DFT results

Crystal  Symmetry  System  Method  Remark  Result  observed
CoAl2  I4/mmm  -  HISS  -  mean density of states in a window of roughly ±0.2 eV centred on E_F 0.276 states/eV per atom; average v_F 5.427 10⁵ m/s  -
tetragonal perovskite strontium stannate  -  +3% biaxial strain in the (001) plane  SevenNet-0 (machine-learned potential)  -  average volume per atom 14.3 Å³/atom  unstrained SrSnO3 (Pnma): volume = 13.13 Å³/atom (diffraction)
Ag₂ScO₄  I4₁/a, #88  -  LDA  doubtful: the average over energy may be far from the value at the Fermi level itself, and can even change the other way  mean density of states in a window of roughly ±0.4 eV centred on E_F 0.511 states/eV per atom  -
NbHf₂Si₂Ge  Cmmm, #65  on the lattice of Hf2VSi2Ge  r2SCAN  -  average nearest-neighbour interatomic distance 2.624 Å; avg. NN distance at the Nb site (12 neighbors) 2.834 Å  -
CuNiCo₂  P2₁/m, #11  -1.5% uniaxial strain along [100]  HSE06  doubtful: the cells may be in different spin or electronic states, so their differences needn't come from the stated change  magnetic moment 1.24 Bohr magnetons per atom  -
C₂H₆Cl₅SeTa  Cmc2₁, #36  +2.25% shear strain between [001] and [100]  rVV10  doubtful: the cell may not be fully relaxed  electron effective mass 4.47 m_e  -
CaPt2GaPb  P4/nmm  -  PET-MAD-S 1.6 (machine-learned potential)  -  average volume per atom 21.3 Å³/atom  -
Bi5As4Te  Immm  at 1 GPa  r2SCAN  -  maximum first-shell bond length around tellurium 3.271 Å; relative volume change -1.614 %  -
NiAs-type TiTe  P63/mmc  at 3 GPa  PET-OMAD-S (machine-learned potential)  -  average volume per atom 19.9 Å³/atom  TiTe (P63/mmc) at ambient pressure: volume = 20.34 Å³/atom (diffraction)
CuSc₃  Pm3̄m, #221  -  LAK  -  average v_F 1.353 10⁵ m/s  -
Sn₇In₂  P3̄1m, #162  +0.5% biaxial strain in the (0001) plane  PET-OMAD-S (machine-learned potential)  -  strain energy 0.248 meV/atom; mean in-plane stress σ_∥ (positive = tensile) 0.302 GPa  -
MgPb3S3Se  R3m  +3% biaxial strain in the (0001) plane  BLYP  -  average volume per atom 28.4 Å³/atom  -